Calculations on a (0 0 1) slab of tetragonal SrNd2Al2O7 (strontium neodymium aluminum oxide) in I4/mmm with r2SCAN meta-GGA (remark: 4f levels left out) yield a VBM depth below vacuum of 4.6 eV.

Calculations on orthorhombic SrZrSe3 (strontium zirconium selenide) in Pnma with r2SCAN meta-GGA yield an electronic part of the relative permittivity at the r²SCAN level of 8.38.

With an estimate of Ce³⁺'s light (PBEsol ΔSCF and a learned potential's force constants, scaled to measurement), we obtain for monoclinic LiSrGaN2 (lithium strontium gallium nitride) in C2/m an estimated photon energy of 5d → 4f emission from trivalent cerium of 2.29 eV.

With r2SCAN+U, we obtain for tetragonal LiTiVO4 (lithium titanium vanadium oxide) in P43 (metal: Li) a cathodic limit vs. Li of 1.89 V, a Q_red (first step, Li uptake) of 55 mAh/g, an upper limit of the electrochemical stability window vs. Li of 2.45 V and a specific capacity for lithium removal in the first oxidation step of 90 mAh/g.

With r2SCAN meta-GGA, we obtain for the (2 1 1) zinc-blende Ge0.5Si0.5 surface (remark: may be polar) a surface energy of 1.4 J/m^2.

With r2SCAN meta-GGA, we obtain for tetragonal Rh-Sn compound RhSn2 in I4/mcm (nonmagnetic calculation) a mean atomic volume of 20 Å³/atom. When RhSn2 (I4/mcm) is measured, the volume is 19.25 Å³/atom (diffraction).

Calculations on cubic Y-Nb-Ag compound Y31NbAg32 in Im-3m with r2SCAN meta-GGA yield a bulk modulus of 73 GPa.

Calculations on triclinic TaRh7Se36Cl24 in P1 with r2SCAN+rVV10 (remark: the magnetic order is undecided) yield a total magnetic moment per atom of 0.0 Bohr magnetons per atom.

Calculations on tetragonal PbZr2O2 (lead zirconium oxide) in I4/mmm with r2SCAN meta-GGA yield a formation energy of -2.3 eV per atom.

With r2SCAN meta-GGA, we obtain for orthorhombic Gd2CN3I in Cmmm a shear modulus μ of 42 GPa and a Young modulus of 107 GPa.

With r2SCAN+rVV10, we obtain for the (10-10) surface of LuPt2Cu3 in P6/mmm a surface energy of 2.0 J/m^2.

With r2SCAN+rVV10, we obtain for trigonal Nb2IrTe6 (niobium iridium telluride) in P-31m a density of 7.61 g/cm³, a formation energy with respect to competing phases of 156 meV/atom, a cohesive energy of 4.36 eV per atom and a DOS at E_F of 0.32 per eV per atom.

Calculations on the (10-14) surface of NaYbS2 in R-3m with r2SCAN+rVV10 yield a surface energy of 0.6 J/m^2.

Calculations on Fe2Co3Si in Cmmm with r2SCAN meta-GGA yield a mean atomic volume of 11 Å³/atom.

With r2SCANh, we obtain for monoclinic ordered Zn2Hf0.5Ti2.5O8 in Cm a calculated E_g (direct) of 3.75 eV, a bandgap calculated with spin–orbit coupling (SOC) of 3.68 eV, a density of 5.39 g/cm³ and a formation energy with respect to competing phases of 71 meV/atom.

With r2SCAN, against HSE06's band edges, we obtain for a Ni-on-In substitution (NiIn) in orthorhombic InS (indium sulfide) in Pnnm a donor level below the CBM of 1.58 eV, an energy of the defect's acceptor level (E_VBM = 0) of 0.72 eV and an energy separation between the deepest defect level and the nearest band edge of 0.72 eV.

With r2SCAN meta-GGA, we obtain for NaInSn2 in P212121 a mean atomic volume of 30 Å³/atom.

Calculations on tetragonal AgMg2InS4 (silver magnesium indium sulfide) in I-42m with HSE06 hybrid DFT yield a calculated E_g (direct) of 2.85 eV and a bandgap calculated with spin–orbit coupling (SOC) of 2.84 eV.

With r2SCAN meta-GGA, we obtain for rhombohedral Ag6PdF12 (silver palladium fluoride) in R-3 a shear modulus μ of 12 GPa and a Young modulus of 34 GPa.

With Slack's formula on r2SCAN+rVV10's elastic constants, we obtain for calcite-type GaBO3 in R-3c a κ_L (Slack, 300 K) of 22.5 W/(m K).

Calculations on a neutral Mg vacancy defect (VMg) in orthorhombic Mg-Ag-Al compound Mg2Ag5Al in Pbam with r2SCAN meta-GGA yield a total magnetic moment change ΔM upon vacancy formation of 0.00 μB.

With HSE06 hybrid DFT, we obtain for monoclinic CuMgV2O7 (copper magnesium vanadium oxide) in P2/c a calculated E_gap of 3.5 eV.

Calculations on tetragonal LiRuGe4 (lithium ruthenium germanide) in I4/mcm with r2SCAN meta-GGA yield a bulk modulus of 94 GPa.

Calculations on the (1 0 1) tetragonal Zr-Nb-Al compound ZrNbAl6 surface in P4/mmm with r2SCAN meta-GGA yield a vacuum work function of 4.4 eV.

Calculations on tetragonal Ti-W-Pd compound Ti2WPd in P4/mmm with r2SCAN meta-GGA yield a crystal elongation from the Wulff construction of 1, an equilibrium morphology flatness of 1.23, a Wulff-shape surface energy Σγ_hkl A_hkl/ΣA_hkl of 2.34 J/m^2, a 5 nm particle formation energy of -0.065 eV per atom and a Wulff crystal sphericity of 0.96.

Calculations on rhombohedral Ti4V7MoO28 (titanium vanadium molybdenum oxide) in R3 with r2SCAN meta-GGA yield a density of 2.86 g/cm³, a formation energy with respect to competing phases of 15 meV/atom, a cohesive energy of 6.12 eV per atom and a DOS at E_F of 0.19 per eV per atom.

With r2SCAN meta-GGA, we obtain for cubic ordered Ga0.75Al0.25P in P-43m a total magnetic moment per atom of 0.0 Bohr magnetons per atom.

Calculations on tetragonal SmNiSi3 (samarium nickel silicide) in I4mm with r2SCAN meta-GGA yield a density of 6.06 g/cm³, a formation energy with respect to competing phases of 66 meV/atom and a DOS at E_F of 0.24 per eV per atom.

Calculations on a neutral N vacancy defect (VN) in trigonal LaHf2N3 (lanthanum hafnium nitride) in P-3m1 with r2SCAN meta-GGA yield a total magnetic moment change ΔM upon vacancy formation of 0.00 μB.

Calculations on orthorhombic Sc-Mn compound ScMn2 in Cmcm with r2SCAN meta-GGA yield a mean atomic volume of 17 Å³/atom.

With r2SCAN+rVV10, we obtain for orthorhombic Pd3Sn2Sb (palladium tin antimonide) in Pnma a formation energy of -0.5 eV per atom.

Calculations on tetragonal Ni-Al compound Ni8Al in I4/mmm with r2SCAN meta-GGA yield a maximum local magnetic moment of 0.60 μB, a magnetization of 0.49 T, an unsigned degree of spin polarisation at E_F of 58 % and an energy of the lowest non-ferromagnetic order relative to the ferromagnetic state of 29 meV per magnetic atom.